{"compound": "YNi₂Si₂", "space_group": "I4/mmm, #139", "system": "substitutional Al on the Si site, 1/10 substitution", "method": "PET-MAD-S 1.6 (machine-learned potential)", "substitution energy [eV]": 0.8}
{"compound": "Zr₂NbMoC₄", "space_group": "C2/m, #12", "system": "neutral C-site vacancy (next to 2 Mo, 1 Nb and 3 Zr), 32-atom supercell", "method": "r2SCAN", "DOS within ~0.4 eV of EF [states/eV per atom]": 0.336}
{"compound": "In2AlGa5As8", "space_group": "Cm", "method": "PET-OMat-S (machine-learned potential)", "E_f [eV/atom]": -0.3}
{"compound": "Sc3GaO6", "space_group": "R3", "method": "HSEsol", "remark": "doubtful: it includes the strain energy of another functional's geometry", "enthalpy of mixing ΔH_mix from the R3̄ end members Ga₂O₃ and Sc₂O₃ [meV per atom]": 15.88}
{"compound": "Bi₂Te₂Se", "space_group": "R3m, #160", "method": "PBE+D3(BJ)", "computed E_gap [eV]": 0.4, "lab value": "Bi2Te2Se (tetradymite, rhombohedral, R-3m): band gap = 0.26 eV (powder, 300 K, diffuse reflectance FT-IR)"}
{"compound": "LaYAl₂O₆", "space_group": "R32, #155", "method": "SevenNet-0 (machine-learned potential)", "average volume per atom [A^3/atom]": 11}
{"compound": "(100) Tl₂PbSnTe₄ surface", "space_group": "C2/m, #12", "system": "7.4 Å thick layer", "method": "PET-OMAD-S (machine-learned potential)", "surface energy γ [J/m²]": 0.4}
{"compound": "CuPt-type InGaP₂", "method": "PBEsol", "E_f [eV/atom]": -0.2}
{"compound": "PtS₂", "system": "neutral S-on-Pt antisite defect in a sheet, in-plane strain εxx = εyy = +2%, 36 atoms per cell", "method": "PBE", "E_vac − E_CBM [eV]": 4.8}
{"compound": "W₂Se₃S", "space_group": "Cm, #8", "system": "sheet, number of layers: 1", "method": "optB86b-vdW", "remark": "doubtful", "E_vac − E_CBM [eV]": 3.9}
{"compound": "IrCuGe2", "space_group": "Pnnm", "system": "(010) surface, 9.8 Å film", "method": "PW91", "DOS within ~0.2 eV of EF [states/eV per atom]": 0.546}
{"compound": "GdSb", "space_group": "Fm-3m", "method": "PBEsol", "lattice parameter a [Å]": 6.172, "lab value": "a = 6.219 Å (rocksalt)"}
{"compound": "anti-CdI2-type Ag₂O", "system": "substitutional Cd on the Ag site, 1/18 substitution", "method": "r2SCAN", "lattice parameter a [Å]": 3.180, "lattice parameter c [Å]": 4.907, "average of the 3 shortest interatomic distances from the doping site [Å]": 2.238, "change in average atomic volume [%]": 0.700}
{"compound": "CoNiSi", "space_group": "Pmn2₁, #31", "method": "PBE", "lattice parameter a [Å]": 3.699, "b-axis length [Å]": 4.957, "lattice parameter c [Å]": 7.076, "calculated density [g/cc]": 7.461, "average nearest-neighbor distance [Å]": 2.316, "separation of the closest pair of atoms [Å]": 2.304}
{"compound": "GaAl₂", "system": "(001) film, ~9 Å thick ({111} of the parent cubic lattice)", "method": "PBE", "DOS within ~0.2 eV of EF [states/eV per atom]": 0.442}
{"compound": "SnReS₄", "space_group": "P6̄m2, #187", "system": "substitutional Br on the S site (next to 3 Re), 1/16 substitution", "method": "optB88-vdW", "substitution energy [eV]": 1.1}
{"compound": "PbBr2", "space_group": "Pnma", "method": "rev-vdW-DF2", "average volume per atom [A^3/atom]": 36}
{"compound": "WMoSi₄", "space_group": "Fddd, #70", "system": "substitutional Cr on the Mo site, 1/4 substitution", "method": "vdW-DF-cx", "remark": "doubtful: it includes the strain energy of another functional's geometry", "substitution energy [eV]": 0.6}
{"compound": "ScInO3", "space_group": "R-3", "method": "PBEsol", "average volume per atom [A^3/atom]": 12}
{"compound": "Pt3S2Se4", "space_group": "C2/m", "system": "(010) surface, 5.6 Å film", "method": "PBEsol", "work function [eV]": 5.5}
{"compound": "MgZnCl4", "space_group": "C2/m", "method": "PBE+D3(BJ)", "average spacing between neighboring layers [Å]": 5.868}
{"compound": "(112̄0) Al₂GaP₂As surface", "space_group": "P3m1, #156", "system": "3.9 Å thick layer", "method": "PBE0@PBE", "ionization potential [eV]": 6.6}
{"compound": "Sc₃Al₂N₅", "space_group": "I4/mmm, #139", "method": "PBE", "computed E_gap [eV]": 0.3}
{"compound": "KRb₃Cd₄Cl₁₂", "space_group": "Im3̄m, #229", "method": "PBE", "computed E_gap [eV]": 1.8}